Calculated properties

| Compound | Symmetry | Case | Functional | Remark | Result | expt. |
|---|---|---|---|---|---|---|
| BiGaAs2 | R3m | - | rev-vdW-DF2 | - | D_calc 6.864 g/cm³; mean nearest-neighbour (NN) spacing 2.640 angstrom; length of lattice vector a 3.992 angstrom; c 22.54 angstrom; ⟨d_NN⟩ (Ga site, 3-fold coordination) 2.468 angstrom | - |
| W₂Ta₃C₅ | R3̄m | - | r²SCAN | - | D_calc 14.85 g/cm³; mean nearest-neighbour (NN) spacing 2.202 angstrom; length of lattice vector a 3.131 angstrom; c 38.36 angstrom; ⟨d_NN⟩ (Ta site, 6-fold coordination) 2.227 angstrom | - |
| SnSbF₅ | P1 | - | rev-vdW-DF2 | - | D_calc 4.931 g/cm³; mean nearest-neighbour (NN) spacing 2.128 angstrom; length of lattice vector a 6.045 angstrom; unit cell dimension b 6.320 angstrom; c 7.146 angstrom; ⟨d_NN⟩ (Sn site, 3-fold coordination) 2.274 angstrom | - |
| CrAl2 | Pnma | spins alternating (010) planes | r²SCAN | - | D_calc 3.974 g/cm³; mean nearest-neighbour (NN) spacing 2.683 angstrom | - |
| EuPd3B | Pm-3m | - | PBEsol | - | D_calc 10.10 g/cm³; mean nearest-neighbour (NN) spacing 2.326 angstrom; length of lattice vector a 4.295 angstrom; ⟨d_NN⟩ (Eu site, 12-fold coordination) 3.037 angstrom | a = 4.196 Å (diffraction) |
| HfV₂N | P4/nmm | - | r²SCAN | - | D_calc 9.590 g/cm³; mean nearest-neighbour (NN) spacing 2.214 angstrom; length of lattice vector a 3.173 angstrom; c 10.13 angstrom; ⟨d_NN⟩ (Hf site, 5-fold coordination) 2.244 angstrom | - |
| LaScAl₂O₆ | Imm2 | - | PBEsol | - | D_calc 5.429 g/cm³; mean nearest-neighbour (NN) spacing 1.958 angstrom; length of lattice vector a 5.291 angstrom; unit cell dimension b 7.399 angstrom; c 5.216 angstrom; ⟨d_NN⟩ (Sc site, 5-fold coordination) 2.161 angstrom | - |
| YNi₅Al₂ | I4/mmm | - | r²SCAN | - | D_calc 7.006 g/cm³; mean nearest-neighbour (NN) spacing 2.500 angstrom; length of lattice vector a 3.876 angstrom; c 13.77 angstrom; average distance from the Ni site to its first coordination shell 2.685 angstrom | - |
| AgSbO | Pnma | - | r²SCAN | - | D_calc 6.402 g/cm³; mean nearest-neighbour (NN) spacing 2.083 angstrom; length of lattice vector a 11.23 angstrom; unit cell dimension b 4.080 angstrom; c 5.563 angstrom; ⟨d_NN⟩ (O site, 4-fold coordination) 2.262 angstrom | - |
| Y₂TeS | R3̄m | - | r²SCAN | - | D_calc 5.590 g/cm³; mean nearest-neighbour (NN) spacing 2.842 angstrom; length of lattice vector a 4.091 angstrom; c 20.75 angstrom; shortest Y nearest-neighbor distance 2.745 angstrom | - |
| Nb₅MoCu₄ | P4/mmm | - | r²SCAN | - | D_calc 8.835 g/cm³; mean nearest-neighbour (NN) spacing 2.706 angstrom; length of lattice vector a 3.302 angstrom; c 14.04 angstrom; ⟨d_NN⟩ (Cu site, 14-fold coordination) 2.891 angstrom | - |
| MoS₃ | Imma | - | r²SCAN | - | D_calc 4.140 g/cm³; mean nearest-neighbour (NN) spacing 2.231 angstrom; length of lattice vector a 6.839 angstrom; unit cell dimension b 8.046 angstrom; average distance from the S site to its first coordination shell 2.200 angstrom | - |
| ZrTl₆ | Fm3̄m | - | r²SCAN | - | D_calc 11.10 g/cm³; mean nearest-neighbour (NN) spacing 3.266 angstrom; length of lattice vector a 9.239 angstrom; ⟨d_NN⟩ (Tl site, 10-fold coordination) 3.266 angstrom | - |
| MgCdZn₄O₆ | Cm | - | HSE06 | - | D_calc 5.405 g/cm³; mean nearest-neighbour (NN) spacing 1.994 angstrom; length of lattice vector a 5.749 angstrom; unit cell dimension b 9.959 angstrom; c 5.304 angstrom; ∠(a, c) of the conventional cell 90.06 ° | - |
| CuSn₂Bi | P2₁/m | - | PBEsol | - | D_calc 9.208 g/cm³; mean nearest-neighbour (NN) spacing 2.847 angstrom; length of lattice vector a 4.040 angstrom; unit cell dimension b 8.331 angstrom; c 5.772 angstrom; ∠(a, c) of the conventional cell 108.8 ° | - |
| Ti3Cr5 | Im-3m | - | PBEsol | doubtful | D_calc 6.541 g/cm³; mean nearest-neighbour (NN) spacing 2.553 angstrom; length of lattice vector a 5.896 angstrom; ⟨d_NN⟩ (Ti site, 8-fold coordination) 2.553 angstrom | - |
| TeO₂ | P4₂/mbc | - | r2SCAN+D3(BJ) | - | D_calc 5.513 g/cm³; mean nearest-neighbour (NN) spacing 1.875 angstrom; length of lattice vector a 8.492 angstrom; c 5.332 angstrom; ⟨d_NN⟩ (Te site, 3-fold coordination) 1.906 angstrom | TeO2 (tetragonal 422, P41212): density = 5990 kg/m³ |
| Zn₃HgCd₆S₂Te₈ | P1 | - | HSE06 | - | D_calc 5.753 g/cm³; mean nearest-neighbour (NN) spacing 2.622 angstrom; length of lattice vector a 7.698 angstrom; unit cell dimension b 7.700 angstrom; c 11.77 angstrom; average distance from the Hg site to its first coordination shell 2.616 angstrom | - |
| B2 RuGa | - | +0.75% biaxial strain in the (001) plane | r²SCAN | - | D_calc 10.43 g/cm³; mean nearest-neighbour (NN) spacing 2.604 angstrom; shortest Ga nearest-neighbour distance 2.604 angstrom; maximum first-shell Ga–neighbour separation r_max 2.604 angstrom; ε_⊥ (normal to the (001) plane) -0.773 % | - |
| MgCdZn₂S₄ | I4̄m2 | - | r²SCAN | - | D_calc 4.633 g/cm³; mean nearest-neighbour (NN) spacing 2.511 angstrom; length of lattice vector a 5.245 angstrom; c 10.31 angstrom; ⟨d_NN⟩ (S site, 6-fold coordination) 2.609 angstrom | - |
| GaB3N3As | P3m1 | - | r²SCAN | - | D_calc 4.938 g/cm³; mean nearest-neighbour (NN) spacing 1.687 angstrom; length of lattice vector a 2.949 angstrom; c 9.780 angstrom; average distance from the B site to its first coordination shell 1.719 angstrom | - |
| α-MgCl₂ | - | - | rev-vdW-DF2 | - | D_calc 2.383 g/cm³; mean nearest-neighbour (NN) spacing 2.506 angstrom; length of lattice vector a 3.630 angstrom; c 17.43 angstrom; ⟨d_NN⟩ (Mg site, 6-fold coordination) 2.506 angstrom | density = 2.316 g/cm³ (293 K), a = 3.632, c = 17.795 Å (chloromagnesite, 298 K, X-ray diffraction) |
| LaPtPb₂Si | I4mm | - | r²SCAN | - | D_calc 10.41 g/cm³; mean nearest-neighbour (NN) spacing 2.725 angstrom; length of lattice vector a 4.787 angstrom; c 10.80 angstrom; ⟨d_NN⟩ (Pb site, 4-fold coordination) 2.862 angstrom | - |
| TlLi2BiCl6 | R-3 | - | r²SCAN | - | D_calc 3.662 g/cm³; mean nearest-neighbour (NN) spacing 2.632 angstrom; length of lattice vector a 6.611 angstrom; ⟨d_NN⟩ (Li site, 3-fold coordination) 2.548 angstrom | - |
| CrFe₂Si₃ | Cmmm | - | PBEsol | - | D_calc 5.189 g/cm³; mean nearest-neighbour (NN) spacing 2.382 angstrom; length of lattice vector a 4.803 angstrom; unit cell dimension b 8.575 angstrom; c 3.853 angstrom; ⟨d_NN⟩ (Cr site, 10-fold coordination) 2.428 angstrom | - |
| PaRu₂In | Fm3̄m | -0.8% biaxial strain in the (001) plane | PBEsol | - | D_calc 12.66 g/cm³; mean nearest-neighbour (NN) spacing 2.858 angstrom; shortest Pa nearest-neighbour distance 2.858 angstrom; maximum first-shell Pa–neighbour separation r_max 2.858 angstrom; ε_⊥ (normal to the (001) plane) 1.532 % | - |
| Cd₄MnPd₅ | P4/mmm | spins alternating (100) planes | PBEsol | - | D_calc 10.74 g/cm³; mean nearest-neighbour (NN) spacing 2.755 angstrom | - |
| GdLaO₃ | P6₃/mmc | - | PBEsol | - | D_calc 6.714 g/cm³; mean nearest-neighbour (NN) spacing 2.321 angstrom; length of lattice vector a 3.859 angstrom; c 13.20 angstrom; ⟨d_NN⟩ (La site, 5-fold coordination) 2.284 angstrom | - |
| YGeNO2 | Imma | - | r²SCAN | - | D_calc 6.404 g/cm³; mean nearest-neighbour (NN) spacing 1.998 angstrom; length of lattice vector a 5.313 angstrom; unit cell dimension b 7.412 angstrom; c 5.466 angstrom; ⟨d_NN⟩ (Y site, 5-fold coordination) 2.367 angstrom | - |
| Au2CdGeS4 | Amm2 | - | r²SCAN | - | D_calc 6.370 g/cm³; mean nearest-neighbour (NN) spacing 2.313 angstrom; length of lattice vector a 4.010 angstrom; unit cell dimension b 8.346 angstrom; c 11.02 angstrom; ⟨d_NN⟩ (S site, 4-fold coordination) 2.480 angstrom | - |
| LiTaO₃ | P4/mbm | - | PBEsol | - | D_calc 6.924 g/cm³; mean nearest-neighbour (NN) spacing 2.051 angstrom; length of lattice vector a 5.373 angstrom; c 3.919 angstrom; shortest Ta nearest-neighbor distance 1.959 angstrom | LiTaO3 (R3c): density = 7450 kg/m³ (single crystal, trigonal 3m) |
| La₂OsFeSi₄ | Amm2 | - | r²SCAN | - | D_calc 7.057 g/cm³; mean nearest-neighbour (NN) spacing 2.558 angstrom; length of lattice vector a 4.114 angstrom; unit cell dimension b 4.248 angstrom; c 17.13 angstrom; ⟨d_NN⟩ (Os site, 4-fold coordination) 2.346 angstrom | - |